DFT results

r²SCAN predicts that magnesium orthovanadate [Cmce] (+0.5% (001) biaxial strain) has a unit cell dimension a of 6.061 Å, a b-axis lattice constant of 11.49 Å, a c of 8.262 Å, a crystal density of 3.494 g/cc, an average nearest-neighbour interatomic distance of 1.789 Å and a shortest V–neighbor distance in the first coordination shell of 1.695 Å. Measurements on Mg3V2O8 (Cmce) find a = 6.062, b = 11.44, c = 8.315 Å (powder, 298 K, X-ray diffraction, on the paper's own axes). Measurements on unstrained Mg3V2O8 (orthorhombic, Cmce) find a density of 3.473 g/cm³ (calculated from unit cell, X-ray). HSE predicts that Pb₃ZnSTe₂Se [Pm] has a unit cell dimension a of 7.573 Å, a b-axis lattice constant of 4.376 Å, a c of 7.747 Å, a crystal density of 6.955 g/cc, an average nearest-neighbour interatomic distance of 2.706 Å and a conventional-cell β of 101.6 °. r²SCAN gives NH₄At [Imm2] (-2% (001) biaxial strain) a unit cell dimension a of 5.282 Å, a b-axis lattice constant of 7.278 Å, a crystal density of 3.739 g/cc, an average nearest-neighbour interatomic distance of 1.298 Å, a shortest At–neighbor distance in the first coordination shell of 2.654 Å and a longest center-to-vertex distance in the At coordination polyhedron of 2.835 Å. GGA-PBEsol predicts that InB₃N₄ [P-43m] has a unit cell dimension a of 3.998 Å, a crystal density of 5.284 g/cc and an average nearest-neighbour interatomic distance of 1.705 Å. GGA-PBEsol gives InGaSTe [Pm] (+2% (001) biaxial strain) a unit cell dimension a of 4.897 Å, a b-axis lattice constant of 4.134 Å, a c of 10.51 Å, a crystal density of 5.375 g/cc, an average nearest-neighbour interatomic distance of 2.532 Å and a shortest S–neighbor distance in the first coordination shell of 2.328 Å. r²SCAN gives ZnIr₂Se₄ [Fd-3m] a unit cell dimension a of 10.50 Å, a crystal density of 8.787 g/cc and an average nearest-neighbour interatomic distance of 2.497 Å. r²SCAN gives In₄Sb₃P [Cm] (+2% strain applied along the [001] axis) a unit cell dimension a of 16.79 Å, a b-axis lattice constant of 4.486 Å, a c of 7.957 Å, a crystal density of 5.379 g/cc, an average nearest-neighbour interatomic distance of 2.715 Å and a shortest Sb–neighbor distance in the first coordination shell of 2.794 Å. r²SCAN predicts that diamond (carbon) has a unit cell dimension a of 3.560 Å, a crystal density of 3.536 g/cc, an average nearest-neighbour interatomic distance of 1.542 Å, a shortest C–neighbor distance in the first coordination shell of 1.542 Å and a longest center-to-vertex distance in the C coordination polyhedron of 1.542 Å. Measurements on it find a = 3.56 Å (diamond) and a density of 3.52 g/cm³ (diamond, natural). r²SCAN gives MgCdInBi [Pmmm] (-1.6% strain applied along the [001] axis) a unit cell dimension a of 4.346 Å, a b-axis lattice constant of 4.475 Å, a c of 5.198 Å, a crystal density of 7.564 g/cc, an average nearest-neighbour interatomic distance of 3.119 Å and a shortest Cd–neighbor distance in the first coordination shell of 3.119 Å. r²SCAN gives Cu2HgGeSSe3 [Cm] a unit cell dimension a of 8.076 Å, a b-axis lattice constant of 8.104 Å, a c of 6.766 Å, a crystal density of 6.218 g/cc, an average nearest-neighbour interatomic distance of 2.362 Å and a conventional-cell β of 126.2 °. r²SCAN predicts that RuCoPbO₆ [P312] (under 2 GPa pressure) has a unit cell dimension a of 5.021 Å, a c of 4.774 Å, a crystal density of 7.378 g/cc, an average nearest-neighbour interatomic distance of 1.916 Å, a shortest Co–neighbor distance in the first coordination shell of 1.857 Å and a longest center-to-vertex distance in the Co coordination polyhedron of 1.857 Å. HSE predicts that chalcopyrite zinc tin nitride [I-42d] has a unit cell dimension a of 4.749 Å, a c of 9.558 Å, a crystal density of 6.536 g/cc, an average nearest-neighbour interatomic distance of 2.060 Å, a shortest Sn–neighbor distance in the first coordination shell of 2.059 Å and a longest center-to-vertex distance in the Sn coordination polyhedron of 2.059 Å.